DFT results

crystal; symmetry; case; method; remark; average volume per atom [Å^3/atom]; experiment
Zr₃AlC₂ MAX phase; -; -; DFT (LDA); -; 15.4; -
Y-Ta-Ru compound YTa₂Ru₃; P4/mmm, tetragonal; -; PET-OMAD-S (machine-learned potential); -; 16.8; -
ordered Si₀.₅Ge₀.₅; P6₃mc, hexagonal; -0.5% biaxial strain parallel to (10-10); DFT (LDA); -; 20.4; -
potassium aluminate; Pna2₁, orthorhombic; -; AM05; -; 14.9; KAlO2 (Pbca): volume 14.35 Å³/atom (300 K, diffraction)
AgCdHgGaTe₄; I-4, tetragonal; -; DFT (r2SCAN); -; 33.0; -
SnS; Pnma; +1.2% uniaxial strain along [001]; CHGNet 0.3.0 (machine-learned potential); doubtful: it relaxed to a cell whose proportions differ from the given one's by over 8%; 25.8; unstrained SnS (Pnma): volume 24.54 Å³/atom (diffraction)
CdPbS2; P4/mmm; -; r2SCAN+SOC; -; 23.4; -
Ba-Zn-Ga compound BaZn₃Ga; I4mm, tetragonal; -; DFT (PBEsol); -; 21.1; -
BaCoNiP₂ (barium cobalt nickel phosphide); I-4m2, tetragonal; -; DFT (LDA); -; 17.0; -
SrPdAl3; I4mm; -; DFT (LDA); -; 20.0; -
tungsten trioxide; P-42₁m, tetragonal; -0.75% biaxial strain parallel to (001); WC; -; 13.9; unstrained WO3 (P21/c): volume 13.22 Å³/atom (diffraction)
Ga3AlN3As; P3m1; -; r2SCAN+SOC; -; 13.7; -
GaAlO₃ (gallium aluminum oxide); R32, rhombohedral; -; PET-OMAD-S (machine-learned potential); -; 9.1; -
L12-ordered CoPt₃; -; -; MEAM (force field); -; 14.3; volume 14.06 Å³/atom (diffraction)
Al3GaP2As2; Amm2; -; PET-OMAD-S (machine-learned potential); -; 21.6; -
MoSnO4; P213; -; DFT (r2SCAN); -; 16.4; -
GaAl₃As₂Sb₂; P3m1, trigonal; -; PET-OMat-S (machine-learned potential); -; 26.9; -
Ga₆P₂AsSb₃; P3m1, trigonal; under uniaxial strain of +1.2% in the [0001] direction; DFT (r2SCAN); -; 25.1; -
B₂NP; P-4m2, tetragonal; P = 6 GPa; PET-OMAD-S (machine-learned potential); -; 8.4; -
Ca-Ag-Ga compound CaAg₃Ga₂; Cmmm, orthorhombic; -; HSEsol+SOC; -; 19.1; -
Pb₅Ge₄Si₃; P3m1, trigonal; -; DFT (r2SCAN); -; 28.6; -
TaSiBi; P4/nmm, tetragonal; -; PET-OMAD-S (machine-learned potential); -; 19.2; -
Ag2C; Fm-3m; -; DFT (PBEsol); -; 14.1; -
carbon; Fd-3m, cubic; +2.4% biaxial strain parallel to (110); SCC-DFTB (tight binding); -; 5.9; unstrained C (Fd-3m): volume 5.67 Å³/atom (283 K, diffraction)